When AlGaAsSb in I212121, orthorhombic is calculated with MS2, the volume is 26 Å³ per atom. When WZrC2 in P-6m2, hexagonal ((0001)-plane biaxial strain: +2.4%, cell clamped out of plane) is calculated with rev-vdW-DF2, the density of states within about 0.2 eV of the Fermi level is 0.673 states/eV per atom, the mean Fermi velocity is 2.909 10⁵ m/s, the energy relative to the unstrained cell is 25.27 meV/atom and the mean in-plane stress, positive in tension is 13.55 GPa. We ran PBEsol on Mo2NbW in Fm-3m, cubic and found that its bulk modulus is 268 GPa. We ran PBE on Sr3Ca in Pm-3m, cubic and found that its Drude plasma energy (mean over directions) is 2.149 eV and its resistivity times mean free path, ρλ (mean over directions) is 20.28 10⁻¹⁶ Ω m². When MnAs in P63/mmc, hexagonal (P63/mmc starting geometry) is calculated with MACE-MPA-0 (machine-learned potential), the volume is 17 Å³ per atom. In experiments on MnAs (Pnma), the volume is 16.73 Å³/atom (diffraction). We ran rev-vdW-DF2 on P2SiWO8 in Pm, monoclinic and found that its volume is 12 Å³ per atom. We ran PBEsol on cubic ZrO2 and found that its hole mass (harmonic mean over directions) is 0.698 m_e. When WTaTiN3 in Pm, monoclinic (P = 1.5 GPa) is calculated with r2SCAN, the density of states within about 0.4 eV of the Fermi level is 0.177 states/eV per atom.